C9H10N2S (P-1): calculated and measured properties

Volume
- lab: 9.84 Å³/atom (293 K, diffraction)
- calculated, r2SCAN+rVV10: 9.08 Å³/atom